Computed values

CaN2Zr [No. 166], ε_biax = +0.5% in the (0001) plane
functional: HSE06
calculated Eg (direct): 2.179 eV

Bi6CaPt5 [No. 155]
functional: BEEF-vdW
density of states within about 0.4 eV of the Fermi energy: 0.491 states/eV per atom

AlAuO2 [No. 33]
functional: r²SCAN
volume per atom: 16 Å3/atom

MgO4Te [No. 82]
functional: PBEsol
remark: doubtful: two programs disagree under PBEsol
E_form: -1.4 eV/atom

AlCoRu [No. 63], ε_biax = -1.6% in the (001) plane
functional: r²SCAN
lowest optical phonon frequency at Γ (imaginary shown as negative): 61.43 cm^-1

hexagonal GaTe, +1.2% strain applied along the [1-100] axis
functional: LDA
remark: doubtful: the gap is so narrow that the bands may be crossed or inverted
calculated band gap: 0.1 eV
experiment: GaTe (P63/mmc): smallest direct gap = 1.45 eV (film, optical transmission)

Br2Cl4K2Mo [No. 139]
functional: PET-OMat-S (machine-learned potential)
remark: without LO-TO splitting
top zone-centre optical mode: 309 cm^-1

Br3Cl3N2Y4 [No. 8]
functional: r²SCAN
density: 4.029 g/cm³
⟨dNN⟩: 2.542 Å
lattice constant a: 16.83 Å
lattice parameter b: 3.845 Å
c: 11.02 Å
β angle of the conventional unit cell: 122.5 °

Al4P5Sc [No. 82]
functional: PBEsol
isotropic shear modulus μ (Hill approximation): 28.29 GPa
VRH Young's modulus: 76.07 GPa
stiffness matrix element C11: 111.5 GPa
stiffness matrix element C12: 62.46 GPa
stiffness matrix element C13: 68.61 GPa

GaMnTi [No. 107]
functional: PET-OMat-S (machine-learned potential)
remark: without LO-TO splitting
top zone-centre optical mode: 317 cm^-1

MgRb2Sb2Sr [No. 115]
functional: PET-OMAD-S (machine-learned potential)
lowest optical phonon frequency at Γ (imaginary shown as negative): 52.50 cm^-1
average κL at 300 K: 0.734 W/m·K
lattice thermal conductivity perpendicular to the c axis at 300 K: 0.797 W/m·K
lattice contribution to the c-axis thermal conductivity at 300 K: 0.609 W/m·K
direction-averaged lattice contribution to the thermal conductivity at 300 K with every element isotopically pure: 0.736 W/m·K

Ge4Pt3Si [No. 160]
functional: PBEsol
E_form: -0.1 eV/atom

C3MoNbTa [No. 164]
functional: r2SCAN+rVV10
E_form: -0.5 eV/atom

NiTa [No. 11]
functional: PBEsol
⟨d⟩ from the Ta site to its 14 NNs: 2.842 Å

GaMnV [No. 107]
functional: HSE06
stiffness matrix element C13: 137.8 GPa
stiffness matrix element C33: 271.9 GPa
stiffness matrix element C44: 128.8 GPa
Hill-averaged Poisson ratio: 0.259
longitudinal wave velocity of the polycrystalline aggregate: 6.729 km s⁻¹
isotropic aggregate VS: 3.839 km s⁻¹

Ag2Ta [No. 63]
functional: HISS
density of states within about 0.4 eV of the Fermi energy: 0.393 states/eV per atom
highest zone-center phonon frequency of the computed cell: 183.1 cm^-1

Cu3Ru5 [No. 38]
functional: MACE-MPA-0 (machine-learned potential)
E_form: 0.3 eV/atom

Co2Ga5La [No. 71]
functional: BLYP
calculated band gap: 0.0 eV

BaFeO3 [Pm-3m], -2.25% biaxial strain in the (001) plane, other dimensions held
functional: r²SCAN
remark: without LO-TO splitting
top zone-centre optical mode: 499 cm^-1

zinc blende GaN, ε_biax = +2% in the (110) plane
functional: r²SCAN
lowest optical phonon frequency at Γ (imaginary shown as negative): 513.4 cm^-1
average κL at 300 K: 167.4 W/m·K
direction-averaged lattice contribution to the thermal conductivity at 300 K with every element isotopically pure: 231.1 W/m·K
experiment: unstrained GaN (P63mc): thermal conductivity = 230 W/(m K) (bulk)

CuAlCl4 [I-4]
functional: r2SCAN+D4+SOC
remark: doubtful: it relaxed to a cell whose proportions differ from the given one's by over 8%
volume per atom: 24 Å3/atom
experiment: CuAlCl4 (Pna21): volume = 25.06 Å³/atom (293 K, diffraction)

F2SSr2 [No. 164]
functional: PBEsol
K0: 62 GPa

Cl4Li2Mg [No. 65]
functional: WC
volume per atom: 19 Å3/atom

BiBrS [No. 11], ε_biax = -1.6% in the (100) plane
functional: SCAN+rVV10
volume per atom: 30 Å3/atom
experiment: unstrained BiBrS (Pnma): volume = 26.00 Å³/atom (diffraction)